Relaxed structures from a DFT study of interstitial Fe in ZrO2 (P42/nmc)

They can include metastable forms and reference structures, such as a clean host or a free molecule. Learned potentials proposed many of the starting structures, and made any amorphous part.

A periodic cell (FeO40Zr20, charge +4, net moment 4 μB), relaxed in HSE06 with forces of up to 0.13 eV/Å left:
61
Lattice="3.6008 7.2017 -5.2272 3.6008 7.2017 5.2272 7.2017 -3.6008 -5.2272" pbc="T T T"
O 9.906 2.752 -8.1
O 8.097 4.484 -7.672
Zr 6.283 4.476 -6.584
Zr 9.953 4.463 -6.573
O 6.371 6.194 -5.591
O 6.217 2.704 -5.484
O 9.99 2.687 -5.482
O 9.859 6.321 -5.497
O 13.653 9.969 -5.487
O 8.021 0.998 -5.138
O 8.187 4.388 -5.143
O 4.476 4.452 -5.069
O 11.706 8.189 -5.075
O 7.737 8.104 -4.659
O 4.892 8.091 -4.649
Zr 7.994 -0.708 -4.092
Zr 8.22 6.099 -4.104
Zr 8.106 2.695 -3.986
Zr 4.396 6.131 -3.998
Zr 8.197 10.073 -4.016
Zr 4.569 2.725 -3.86
Zr 11.691 9.898 -3.9
Zr 11.724 6.438 -3.847
Fe 6.31 8.089 -3.311
O 6.338 6.342 -3.095
O 6.269 9.836 -3.075
O 6.364 -1.002 -2.876
O 2.735 2.674 -2.878
O 9.843 6.396 -2.875
O 9.884 9.835 -2.873
O 6.369 2.66 -2.84
O 9.842 2.739 -2.837
O 8.175 0.827 -2.512
O 4.556 4.532 -2.462
O 8.037 4.566 -2.517
O 8.046 11.665 -2.464
O 11.704 8.111 -2.436
O 4.563 0.861 -2.183
O 4.758 7.989 -2.096
O 7.832 8.17 -2.1
Zr 6.426 0.854 -1.413
Zr 2.719 4.517 -1.356
Zr 9.782 4.541 -1.417
Zr 2.71 0.896 -1.3
Zr 6.294 4.42 -1.278
Zr 9.847 8.127 -1.343
Zr 6.316 11.783 -1.27
Zr 6.295 8.102 -0.651
O 6.164 2.632 -0.261
O 2.665 2.803 -0.345
O 9.951 6.27 -0.263
O 6.371 6.174 -0.168
O 6.245 10.028 -0.158
O 8.102 4.406 0.147
O 4.539 4.553 0.155
O 4.505 8.135 0.473
O 8.1 8.065 0.463
Zr 8.083 6.158 1.37
Zr 4.436 6.27 1.367
O 6.269 6.334 2.339
O 4.45 8.151 3.056

A periodic cell (FeO40Zr20, charge +4, net moment 2 μB), relaxed in HSE06 with forces of up to 0.12 eV/Å left:
61
Lattice="3.6008 7.2017 -5.2272 3.6008 7.2017 5.2272 7.2017 -3.6008 -5.2272" pbc="T T T"
O 9.909 2.757 -8.099
O 8.098 4.486 -7.672
Zr 6.284 4.471 -6.584
Zr 9.942 4.472 -6.577
O 6.37 6.193 -5.592
O 6.218 2.694 -5.491
O 9.992 2.697 -5.49
O 9.839 6.337 -5.496
O 13.676 9.981 -5.489
O 8.03 0.998 -5.142
O 4.481 4.447 -5.069
O 8.181 4.389 -5.146
O 11.714 8.195 -5.083
O 4.955 8.089 -4.589
O 7.657 8.105 -4.585
Zr 8.012 -0.703 -4.076
Zr 8.198 6.093 -4.082
Zr 8.104 2.696 -3.987
Zr 4.411 6.122 -3.984
Zr 8.182 10.08 -3.994
Zr 4.566 2.716 -3.868
Zr 11.729 6.435 -3.858
Zr 11.695 9.897 -3.894
Fe 6.306 8.091 -3.304
O 6.332 6.327 -3.083
O 6.274 9.854 -3.068
O 6.368 -0.997 -2.874
O 2.732 2.673 -2.887
O 9.84 6.389 -2.875
O 9.885 9.834 -2.872
O 6.364 2.652 -2.846
O 9.846 2.746 -2.846
O 8.188 0.837 -2.521
O 4.549 4.524 -2.459
O 8.026 4.557 -2.523
O 8.055 11.673 -2.463
O 11.703 8.11 -2.439
O 4.56 0.86 -2.153
O 4.78 8.004 -2.122
O 7.824 8.165 -2.118
Zr 6.444 0.858 -1.426
Zr 2.717 4.521 -1.36
Zr 9.767 4.537 -1.426
Zr 2.705 0.896 -1.295
Zr 6.284 4.414 -1.278
Zr 9.858 8.118 -1.346
Zr 6.327 11.787 -1.272
Zr 6.302 8.102 -0.707
O 2.663 2.805 -0.351
O 6.137 2.617 -0.26
O 9.968 6.256 -0.264
O 6.37 6.179 -0.182
O 6.246 10.022 -0.174
O 8.092 4.397 0.143
O 4.533 4.556 0.156
O 4.496 8.143 0.466
O 8.111 8.057 0.465
Zr 8.081 6.159 1.359
Zr 4.441 6.281 1.358
O 6.274 6.332 2.333
O 4.45 8.149 3.078

A periodic cell (FeO40Zr20, charge +3, net moment 3 μB), relaxed in HSE06 with forces of up to 0.17 eV/Å left:
61
Lattice="3.6008 7.2017 -5.2272 3.6008 7.2017 5.2272 7.2017 -3.6008 -5.2272" pbc="T T T"
O 9.893 2.725 -8.121
O 8.09 4.479 -7.681
Zr 6.288 4.482 -6.591
Zr 9.915 4.47 -6.581
O 6.361 6.214 -5.599
O 6.251 2.689 -5.52
O 9.948 2.695 -5.493
O 9.871 6.313 -5.501
O 13.653 9.962 -5.502
O 8.038 0.953 -5.088
O 4.482 4.44 -5.069
O 8.152 4.413 -5.118
O 11.706 8.185 -5.05
O 7.915 8.098 -4.779
O 4.928 8.103 -4.634
Zr 8.223 6.129 -4.08
Zr 7.98 -0.739 -3.998
Zr 8.093 2.691 -4.003
Zr 4.407 6.126 -3.998
Zr 4.543 2.682 -3.886
Zr 11.728 6.435 -3.885
Zr 11.684 9.916 -3.912
Fe 6.36 8.099 -3.376
O 6.304 6.314 -3.075
O 6.295 9.882 -3.073
O 6.295 -0.941 -2.882
O 2.71 2.675 -2.904
O 6.348 2.681 -2.881
O 9.835 2.711 -2.859
O 9.878 6.346 -2.879
O 9.881 9.843 -2.903
O 4.525 4.522 -2.46
O 8.052 4.561 -2.503
O 8.068 11.686 -2.458
O 8.13 0.829 -2.45
O 11.69 8.106 -2.413
O 4.542 0.915 -2.274
O 7.872 8.112 -2.198
O 4.606 8.083 -2.114
Zr 6.362 0.881 -1.381
Zr 2.706 4.519 -1.354
Zr 9.79 4.524 -1.416
Zr 2.726 0.903 -1.304
Zr 6.291 4.473 -1.335
Zr 9.847 8.106 -1.346
Zr 6.318 11.77 -1.31
Zr 6.248 8.114 -0.844
O 2.755 2.788 -0.366
O 6.201 2.687 -0.299
O 9.982 6.248 -0.269
O 6.362 6.225 -0.22
O 6.253 10.003 -0.207
O 8.103 4.437 0.146
O 4.55 4.59 0.153
O 8.111 8.067 0.367
O 4.53 8.137 0.469
Zr 4.595 2.88 1.169
Zr 8.064 6.199 1.32
Zr 4.451 6.303 1.37
O 6.288 6.322 2.32
O 4.465 8.073 3.068

A periodic cell (FeO40Zr20, charge +3, net moment 5 μB), relaxed in HSE06 with forces of up to 0.18 eV/Å left:
61
Lattice="3.6008 7.2017 -5.2272 3.6008 7.2017 5.2272 7.2017 -3.6008 -5.2272" pbc="T T T"
O 9.881 2.706 -8.083
O 8.104 4.512 -7.616
Zr 9.937 4.485 -6.56
Zr 6.318 4.511 -6.535
O 6.277 6.304 -5.58
O 6.28 2.695 -5.483
O 9.926 2.705 -5.483
O 9.866 6.324 -5.46
O 13.603 9.915 -5.478
O 8.091 0.94 -5.028
O 4.482 4.429 -5.033
O 8.115 4.463 -5.029
O 11.701 8.159 -5.022
O 7.944 8.093 -4.797
Zr 8.106 2.703 -3.974
Zr 4.366 6.102 -3.955
Zr 8.233 10.097 -3.957
Zr 7.932 -0.742 -3.936
Zr 4.573 2.66 -3.9
Zr 8.276 6.147 -3.932
Zr 11.746 6.384 -3.925
Zr 11.703 9.902 -3.889
Fe 6.298 8.098 -3.837
O 6.293 6.373 -3.026
O 6.314 9.821 -3.021
O 2.721 2.676 -2.926
O 6.361 2.705 -2.85
O 9.852 2.699 -2.851
O 9.923 9.892 -2.857
O 6.259 -0.893 -2.842
O 9.951 6.295 -2.843
O 8.122 0.823 -2.405
O 4.516 4.521 -2.414
O 8.093 4.576 -2.405
O 11.703 8.09 -2.389
O 8.093 11.682 -2.418
O 4.549 0.945 -2.308
O 4.567 8.123 -2.253
O 8.043 8.065 -2.245
Zr 2.704 0.901 -1.469
Zr 6.357 0.892 -1.338
Zr 2.687 4.489 -1.313
Zr 6.293 4.468 -1.316
Zr 9.856 4.509 -1.336
Zr 9.875 8.115 -1.331
Zr 6.321 11.735 -1.311
Zr 6.306 8.101 -1.062
O 2.729 2.699 -0.349
O 6.344 6.251 -0.268
O 6.26 9.949 -0.268
O 6.207 2.687 -0.249
O 9.944 6.278 -0.231
O 8.105 4.441 0.205
O 4.52 4.571 0.194
O 4.513 8.13 0.33
O 8.088 8.073 0.336
O 1.059 0.907 0.425
Zr 8.067 6.212 1.299
Zr 4.44 6.341 1.324
O 6.288 6.331 2.3
O 4.462 8.067 2.916

A periodic cell (FeO40Zr20, charge +5, net moment 3 μB), relaxed in HSE06 with forces of up to 0.37 eV/Å left:
61
Lattice="3.6008 7.2017 -5.2272 3.6008 7.2017 5.2272 7.2017 -3.6008 -5.2272" pbc="T T T"
O 10.025 2.779 -7.994
O 8.132 4.455 -7.62
Zr 6.304 4.36 -6.549
Zr 9.957 4.576 -6.519
O 6.275 2.623 -5.397
O 9.973 2.783 -5.368
O 6.317 6.083 -5.415
O 9.882 6.348 -5.379
O 13.642 9.943 -5.385
O 8.133 0.908 -5.104
O 4.483 4.379 -5.058
O 8.157 4.406 -5.054
O 11.715 8.198 -5.043
O 7.886 8.092 -4.859
O 4.915 8.105 -4.713
Zr 4.516 6.074 -4.008
Zr 8.156 6.115 -4.016
Zr 7.851 -0.794 -3.912
Zr 4.625 2.609 -3.9
Zr 8.116 2.641 -3.948
Zr 11.612 6.46 -3.947
Zr 11.803 9.929 -3.858
Zr 8.345 10.004 -3.928
Fe 6.336 8.25 -3.449
O 6.303 6.507 -2.896
O 6.189 -0.913 -2.765
O 2.686 2.629 -2.843
O 6.362 2.618 -2.8
O 9.803 2.648 -2.754
O 9.828 6.409 -2.792
O 10.01 9.856 -2.772
O 4.577 4.519 -2.48
O 8.113 0.757 -2.401
O 8.022 4.57 -2.449
O 11.767 8.123 -2.444
O 8.07 11.615 -2.408
O 4.495 0.883 -2.329
O 7.831 8.487 -2.244
O 4.64 8.49 -2.143
Zr 6.315 0.902 -1.352
O 2.689 2.686 -1.396
Zr 9.783 4.505 -1.365
Zr 2.693 0.584 -1.328
Zr 2.77 4.776 -1.333
Zr 9.954 8.077 -1.318
Zr 6.266 4.444 -1.246
Zr 6.303 11.772 -1.229
Zr 6.251 8.079 -0.846
O 6.237 2.685 -0.201
O 9.971 6.238 -0.198
O 6.251 6.195 -0.113
O 6.241 9.959 -0.093
O 8.109 4.445 0.191
O 4.413 4.482 0.152
O 8.091 8.013 0.317
O 4.509 8.126 0.452
Zr 8.037 6.192 1.362
Zr 4.406 6.272 1.404
O 2.696 2.808 1.55
O 6.274 6.226 2.444
O 4.425 7.944 3.035

A periodic cell (FeO40Zr20, charge +2), relaxed in DD-RSH-CAM:
61
Lattice="3.6008 7.2017 -5.2272 3.6008 7.2017 5.2272 7.2017 -3.6008 -5.2272" pbc="T T T"
O 9.923 2.747 -8.152
O 8.117 4.492 -7.637
Zr 6.314 4.467 -6.581
Zr 9.97 4.503 -6.579
O 6.315 6.21 -5.605
O 6.25 2.683 -5.544
O 9.95 2.719 -5.541
O 9.842 6.335 -5.524
O 13.635 9.93 -5.545
O 8.051 0.972 -5.075
O 4.487 4.43 -5.05
O 8.147 4.434 -5.073
O 11.693 8.167 -5.031
O 4.836 8.099 -4.699
O 7.765 8.104 -4.701
Zr 8.068 -0.748 -4.026
Zr 8.107 2.702 -3.985
Zr 4.463 6.146 -4.017
Zr 8.145 6.152 -4.021
Zr 8.148 10.055 -4.015
Zr 4.52 2.701 -3.88
Zr 11.708 6.413 -3.889
Zr 11.709 9.9 -3.917
Fe 6.303 8.101 -3.351
O 6.302 6.158 -3.061
O 6.307 10.043 -3.062
O 6.35 -0.965 -2.904
O 2.691 2.645 -2.92
O 6.337 2.712 -2.912
O 9.875 2.689 -2.911
O 9.861 6.369 -2.905
O 9.888 9.851 -2.927
O 8.118 0.894 -2.442
O 4.487 4.472 -2.431
O 8.095 4.506 -2.439
O 11.696 8.109 -2.411
O 8.124 11.728 -2.432
O 4.553 0.915 -2.206
O 4.715 8.082 -2.166
O 7.893 8.114 -2.169
Zr 6.39 0.897 -1.381
Zr 2.696 4.537 -1.355
Zr 6.274 4.472 -1.363
Zr 9.822 4.502 -1.378
Zr 9.844 8.099 -1.352
Zr 6.337 11.728 -1.362
Zr 2.703 0.901 -1.293
Zr 6.305 8.1 -0.849
O 2.675 2.793 -0.379
O 6.171 2.672 -0.32
O 9.966 6.266 -0.296
O 6.343 6.204 -0.221
O 6.259 9.996 -0.223
O 8.114 4.433 0.198
O 4.511 4.569 0.177
O 4.502 8.138 0.416
O 8.102 8.063 0.416
Zr 8.106 6.187 1.338
Zr 4.491 6.297 1.348
O 6.318 6.354 2.309
O 4.456 8.088 3.021

A periodic cell (FeO40Zr20, charge +2, net moment 4 μB), relaxed in DD-RSH-CAM with forces of up to 0.14 eV/Å left:
61
Lattice="3.6008 7.2017 -5.2272 3.6008 7.2017 5.2272 7.2017 -3.6008 -5.2272" pbc="T T T"
O 9.899 2.723 -8.145
O 8.107 4.498 -7.636
Zr 6.315 4.484 -6.561
Zr 9.941 4.488 -6.588
O 6.303 6.24 -5.576
O 6.261 2.68 -5.533
O 9.943 2.721 -5.533
O 9.852 6.306 -5.51
O 13.605 9.893 -5.537
O 8.079 0.969 -5.058
O 4.486 4.419 -5.06
O 8.125 4.433 -5.056
O 11.667 8.156 -5.029
O 4.695 8.104 -4.752
O 7.909 8.1 -4.753
Zr 7.99 -0.732 -4.006
Zr 8.106 2.7 -3.967
Zr 4.408 6.117 -4.023
Zr 8.22 6.133 -4.003
Zr 8.201 10.085 -4.022
Zr 4.524 2.687 -3.88
Zr 11.733 6.402 -3.903
Zr 11.706 9.901 -3.932
Fe 6.303 8.101 -3.451
O 6.306 6.171 -3.025
O 6.302 10.032 -3.026
O 6.3 -0.93 -2.891
O 2.695 2.666 -2.907
O 6.335 2.739 -2.905
O 9.875 2.661 -2.904
O 9.909 6.332 -2.892
O 9.911 9.877 -2.918
O 8.079 0.884 -2.428
O 4.478 4.492 -2.439
O 8.131 4.515 -2.427
O 11.704 8.104 -2.41
O 8.132 11.709 -2.439
O 4.538 0.948 -2.226
O 4.621 8.089 -2.165
O 7.987 8.11 -2.165
Zr 6.288 4.505 -1.398
Zr 9.87 8.115 -1.362
Zr 6.322 11.697 -1.398
Zr 2.703 0.9 -1.307
Zr 6.345 0.901 -1.337
Zr 2.693 4.518 -1.335
Zr 9.866 4.498 -1.335
Zr 6.304 8.1 -0.914
O 6.204 2.709 -0.31
O 2.696 2.76 -0.35
O 9.957 6.295 -0.283
O 6.357 6.215 -0.234
O 6.247 9.986 -0.236
O 8.141 4.446 0.2
O 4.515 4.58 0.167
O 4.544 8.128 0.415
O 8.06 8.073 0.416
Zr 8.077 6.199 1.326
Zr 4.485 6.312 1.347
O 6.312 6.335 2.322
O 4.47 8.054 3.001

A periodic cell (FeO40Zr20, charge +1, net moment 3 μB), relaxed in DD-RSH-CAM with forces of up to 0.10 eV/Å left:
61
Lattice="3.6008 7.2017 -5.2272 3.6008 7.2017 5.2272 7.2017 -3.6008 -5.2272" pbc="T T T"
O 9.876 2.723 -8.113
O 8.091 4.519 -7.565
Zr 9.921 4.489 -6.569
Zr 6.317 4.515 -6.509
O 6.284 2.689 -5.515
O 9.927 2.711 -5.516
O 6.302 6.337 -5.542
O 9.899 6.271 -5.486
O 13.523 9.866 -5.512
O 8.118 0.929 -4.967
O 4.51 4.469 -4.987
O 8.091 4.47 -4.967
O 11.664 8.114 -4.954
O 8.166 8.1 -4.896
Zr 8 -0.808 -3.917
Zr 4.528 2.687 -3.924
Zr 8.103 2.699 -3.924
Zr 4.411 6.197 -3.937
Zr 8.207 6.207 -3.919
Zr 11.718 6.329 -3.925
Fe 6.304 8.102 -3.914
Zr 11.705 9.902 -3.927
Zr 8.196 10.007 -3.938
O 6.302 6.226 -2.957
O 6.305 9.976 -2.957
O 6.273 -0.916 -2.865
O 9.892 2.649 -2.898
O 2.703 2.656 -2.921
O 6.316 2.75 -2.898
O 9.934 6.317 -2.865
O 9.933 9.879 -2.885
O 4.468 4.506 -2.367
O 8.14 11.696 -2.367
O 4.537 0.926 -2.337
O 8.064 0.883 -2.341
O 8.144 4.516 -2.341
O 4.548 8.106 -2.311
O 8.059 8.097 -2.309
O 11.719 8.083 -2.337
Zr 2.702 0.899 -1.44
Zr 6.295 4.508 -1.365
Zr 6.312 11.693 -1.366
Zr 6.295 0.892 -1.262
Zr 2.69 4.485 -1.281
Zr 9.913 4.507 -1.262
Zr 9.888 8.113 -1.341
Zr 6.304 8.102 -1.174
O 2.708 2.662 -0.314
O 6.287 2.735 -0.284
O 6.329 6.269 -0.284
O 9.911 6.329 -0.259
O 6.28 9.934 -0.283
O 4.498 4.532 0.24
O 0.842 0.901 0.33
O 8.145 4.489 0.273
O 4.538 8.104 0.298
O 8.068 8.098 0.298
Zr 4.477 6.313 1.303
Zr 8.09 6.273 1.303
O 6.301 6.345 2.306
O 4.47 8.075 2.889

A periodic cell (FeO40Zr20, net moment 2 μB), relaxed in DD-RSH-CAM with forces of up to 0.15 eV/Å left:
61
Lattice="3.6008 7.2017 -5.2272 3.6008 7.2017 5.2272 7.2017 -3.6008 -5.2272" pbc="T T T"
O 9.889 2.713 -8.141
O 8.111 4.516 -7.593
Zr 9.948 4.5 -6.581
Zr 6.329 4.483 -6.535
O 6.301 6.273 -5.587
O 6.275 2.68 -5.541
O 9.919 2.721 -5.538
O 9.866 6.3 -5.51
O 13.556 9.885 -5.534
O 8.11 0.947 -4.999
O 4.518 4.453 -5.027
O 8.085 4.457 -4.996
O 11.638 8.13 -4.967
O 8.002 8.101 -4.855
Zr 8.057 -0.807 -3.964
Zr 4.457 6.2 -3.982
Zr 8.156 6.211 -3.958
Zr 8.152 10 -3.981
Zr 4.51 2.707 -3.912
Zr 8.111 2.702 -3.941
Zr 11.707 6.356 -3.907
Zr 11.708 9.901 -3.932
Fe 6.304 8.097 -3.469
O 6.3 6.065 -2.997
O 6.31 10.131 -2.995
O 6.305 -0.914 -2.886
O 2.688 2.626 -2.929
O 9.905 2.648 -2.925
O 6.312 2.751 -2.927
O 9.908 6.316 -2.887
O 9.921 9.884 -2.915
O 8.064 0.932 -2.356
O 4.45 4.456 -2.393
O 8.155 4.466 -2.355
O 11.702 8.086 -2.367
O 8.165 11.743 -2.396
O 4.54 0.931 -2.282
O 4.555 8.092 -2.281
O 8.054 8.101 -2.281
Zr 6.285 4.497 -1.394
Zr 9.866 8.102 -1.355
Zr 6.336 11.706 -1.393
Zr 2.706 0.902 -1.349
Zr 6.323 0.901 -1.297
Zr 2.684 4.519 -1.312
Zr 9.897 4.501 -1.294
Zr 6.304 8.102 -1.004
O 2.689 2.73 -0.359
O 6.245 2.719 -0.308
O 9.937 6.302 -0.281
O 6.326 6.21 -0.247
O 6.264 9.992 -0.248
O 4.472 4.546 0.204
O 8.157 4.472 0.259
O 4.478 8.118 0.345
O 8.118 8.085 0.348
O 0.991 0.9 0.375
Zr 8.112 6.247 1.318
Zr 4.508 6.294 1.314
O 6.326 6.375 2.299
O 4.473 8.072 2.944

A periodic cell (FeO40Zr20, charge -1, net moment 1 μB), relaxed in DD-RSH-CAM:
61
Lattice="3.6008 7.2017 -5.2272 3.6008 7.2017 5.2272 7.2017 -3.6008 -5.2272" pbc="T T T"
O 9.902 2.691 -8.106
O 8.099 4.569 -7.613
Zr 6.257 4.516 -6.6
Zr 9.869 4.496 -6.525
O 6.362 6.312 -5.553
O 9.919 6.315 -5.574
O 9.837 2.685 -5.529
O 6.322 2.783 -5.468
O 13.593 9.99 -5.538
O 4.5 4.527 -4.953
O 8.136 4.496 -5.01
O 11.973 8.124 -5.009
O 8.068 0.898 -4.901
O 8.15 8.148 -4.798
Zr 7.988 6.241 -3.968
Zr 4.431 6.318 -3.954
Zr 11.646 6.313 -3.976
Zr 11.668 9.94 -3.98
Zr 8.013 10.061 -3.957
Zr 8.064 -0.918 -3.876
Zr 4.423 2.749 -3.863
Zr 8.043 2.731 -3.92
Fe 9.79 8.141 -3.43
O 6.267 -0.827 -2.902
O 6.25 2.676 -2.909
O 2.648 2.761 -2.852
O 9.847 2.786 -2.921
O 9.803 6.138 -2.904
O 6.229 6.327 -2.905
O 6.278 9.95 -2.859
O 9.817 10.139 -2.914
O 7.988 4.469 -2.41
O 4.458 8.171 -2.359
O 8.084 0.946 -2.333
O 4.46 4.49 -2.345
O 11.574 8.141 -2.312
O 8.04 11.82 -2.343
O 4.44 0.962 -2.209
O 8.112 8.094 -2.192
Zr 2.614 4.534 -1.381
Zr 9.792 4.512 -1.41
Zr 2.619 0.95 -1.283
Zr 6.263 0.932 -1.325
Zr 6.246 4.548 -1.301
Zr 6.255 8.117 -1.342
Zr 6.251 11.707 -1.272
Zr 9.865 8.091 -0.967
O 6.299 2.746 -0.337
O 2.735 2.778 -0.275
O 6.34 6.367 -0.301
O 6.396 9.85 -0.27
O 9.968 6.202 -0.216
O 4.541 4.607 0.242
O 8.051 4.557 0.158
O 4.441 8.072 0.202
O 1.066 0.921 0.32
O 8.207 8.097 0.447
Zr 8.059 6.244 1.32
Zr 4.454 6.365 1.32
O 6.271 6.328 2.305
O 4.479 8.086 2.893

A periodic cell (FeO40Zr20, charge -2, net moment 2 μB), relaxed in DD-RSH-CAM with forces of up to 0.12 eV/Å left:
61
Lattice="3.6008 7.2017 -5.2272 3.6008 7.2017 5.2272 7.2017 -3.6008 -5.2272" pbc="T T T"
O 9.869 2.75 -8.177
O 8.116 4.547 -7.613
Zr 9.926 4.451 -6.669
Zr 6.304 4.47 -6.609
O 9.998 2.728 -5.584
O 6.281 6.214 -5.583
O 13.328 9.86 -5.607
O 6.228 2.689 -5.529
O 9.925 6.16 -5.51
O 4.48 4.517 -5.089
O 7.612 -2.673 -4.97
O 8.088 0.936 -4.999
O 8.102 4.373 -5.041
O 11.548 8.07 -4.907
O 8.256 7.983 -4.828
Zr 8.182 -0.936 -3.977
Zr 8.23 6.074 -3.996
Zr 4.568 6.35 -3.995
Zr 11.718 9.909 -4.018
Zr 8.161 9.973 -3.968
Zr 8.072 2.627 -3.888
Zr 4.494 2.84 -3.943
Zr 11.764 6.301 -3.847
Fe 6.445 8.103 -3.522
O 9.936 2.631 -2.983
O 6.427 6.112 -2.965
O 6.351 -0.949 -2.885
O 2.753 2.738 -2.867
O 6.259 2.764 -2.939
O 9.905 6.277 -2.878
O 9.979 9.873 -2.893
O 6.295 10.084 -2.808
O 8.137 4.408 -2.401
O 4.504 4.56 -2.429
O 8.143 11.712 -2.432
O 8.051 1 -2.321
O 4.621 8.034 -2.301
O 11.729 8.047 -2.346
O 4.514 0.782 -2.185
O 8.063 8.22 -2.185
Zr 6.318 4.509 -1.371
Zr 2.741 4.551 -1.358
Zr 9.933 8.152 -1.357
Zr 6.326 11.724 -1.396
Zr 9.899 4.566 -1.297
Zr 6.295 0.807 -1.229
Zr 2.702 0.908 -1.174
Zr 6.329 8.169 -1.002
O 6.271 2.701 -0.341
O 2.701 2.81 -0.318
O 6.332 6.282 -0.301
O 9.687 6.419 -0.32
O 6.225 10.024 -0.183
O 4.521 4.549 0.148
O 8.053 4.509 0.239
O 4.611 8.106 0.368
O 7.942 8.176 0.465
Zr 4.539 6.259 1.265
Zr 8.137 6.307 1.343
O 6.3 6.246 2.278
O 4.516 8.149 2.938

A periodic cell (FeO40Zr20, charge +2, net moment 2 μB), relaxed in DD-RSH-CAM:
61
Lattice="3.6008 7.2017 -5.2272 3.6008 7.2017 5.2272 7.2017 -3.6008 -5.2272" pbc="T T T"
O 9.916 2.741 -8.12
O 8.123 4.514 -7.578
Zr 9.972 4.496 -6.565
Zr 6.318 4.489 -6.54
O 6.229 6.253 -5.581
O 6.255 2.69 -5.496
O 9.949 2.72 -5.515
O 9.846 6.32 -5.485
O 13.569 9.883 -5.517
O 8.075 0.972 -5.031
O 4.464 4.425 -5.017
O 8.122 4.46 -5.002
O 11.68 8.139 -5.004
O 7.807 8.094 -4.716
Zr 8.014 -0.757 -4.002
Zr 4.428 6.142 -4.001
Zr 8.197 10.043 -3.954
Zr 4.543 2.695 -3.864
Zr 8.12 2.71 -3.946
Zr 8.213 6.164 -3.931
Zr 11.736 6.374 -3.893
Zr 11.726 9.885 -3.904
Fe 6.247 8.096 -3.511
O 6.311 6.208 -3.028
O 6.309 9.984 -3.039
O 6.323 -0.932 -2.866
O 2.709 2.665 -2.909
O 6.352 2.722 -2.869
O 9.888 2.671 -2.885
O 9.925 6.334 -2.865
O 9.927 9.88 -2.885
O 8.111 0.876 -2.408
O 4.501 4.485 -2.394
O 8.133 4.528 -2.364
O 11.721 8.106 -2.39
O 8.127 11.691 -2.4
O 4.548 0.925 -2.202
O 4.679 8.096 -2.24
O 8.022 8.104 -2.156
Zr 6.33 11.704 -1.353
Zr 2.699 0.893 -1.332
Zr 6.383 0.884 -1.341
Zr 2.707 4.51 -1.32
Zr 6.301 4.464 -1.336
Zr 9.902 4.506 -1.296
Zr 9.899 8.125 -1.333
Zr 6.342 8.086 -0.924
O 2.631 2.741 -0.36
O 6.195 2.67 -0.277
O 9.925 6.311 -0.259
O 6.332 6.213 -0.228
O 6.25 9.962 -0.242
O 4.499 4.537 0.213
O 8.118 4.44 0.252
O 0.969 0.899 0.395
O 4.515 8.12 0.357
O 8.047 8.073 0.439
Zr 4.481 6.304 1.34
Zr 8.095 6.197 1.355
O 6.308 6.326 2.323
O 4.471 8.077 2.941

A periodic cell (FeO40Zr20, charge +2, net moment 4 μB), relaxed in DD-RSH-CAM:
61
Lattice="3.6008 7.2017 -5.2272 3.6008 7.2017 5.2272 7.2017 -3.6008 -5.2272" pbc="T T T"
O 9.903 2.721 -8.122
O 8.116 4.503 -7.594
Zr 9.959 4.486 -6.561
Zr 6.321 4.487 -6.541
O 6.237 6.25 -5.568
O 6.246 2.682 -5.512
O 9.934 2.719 -5.505
O 9.852 6.302 -5.48
O 13.59 9.883 -5.516
O 8.071 0.975 -5.036
O 4.46 4.406 -5.035
O 8.102 4.451 -5.009
O 11.666 8.145 -5.004
O 7.91 8.093 -4.765
Zr 7.984 -0.729 -3.987
Zr 4.407 6.106 -4.006
Zr 8.219 10.071 -3.984
Zr 4.54 2.676 -3.869
Zr 8.118 2.705 -3.944
Zr 8.243 6.148 -3.948
Zr 11.743 6.383 -3.893
Zr 11.722 9.89 -3.915
Fe 6.29 8.101 -3.5
O 6.309 6.186 -3.012
O 6.307 10.015 -3.023
O 6.298 -0.915 -2.864
O 2.706 2.666 -2.904
O 6.345 2.738 -2.881
O 9.884 2.654 -2.881
O 9.928 6.331 -2.863
O 9.925 9.869 -2.896
O 8.085 0.877 -2.404
O 4.492 4.494 -2.413
O 8.147 4.523 -2.382
O 11.713 8.103 -2.387
O 8.135 11.693 -2.414
O 4.539 0.946 -2.226
O 4.623 8.094 -2.17
O 8.002 8.098 -2.183
Zr 6.3 4.496 -1.371
Zr 6.325 11.684 -1.375
Zr 2.705 0.898 -1.31
Zr 6.35 0.888 -1.316
Zr 2.703 4.514 -1.318
Zr 9.893 4.501 -1.29
Zr 9.886 8.12 -1.345
Zr 6.314 8.086 -0.933
O 2.658 2.747 -0.348
O 6.207 2.703 -0.289
O 9.947 6.303 -0.257
O 6.34 6.215 -0.223
O 6.232 9.958 -0.24
O 8.138 4.448 0.237
O 4.497 4.56 0.198
O 4.534 8.115 0.405
O 8.048 8.068 0.417
O 1.031 0.903 0.47
Zr 8.086 6.2 1.346
Zr 4.485 6.305 1.355
O 6.313 6.33 2.333
O 4.473 8.064 2.988
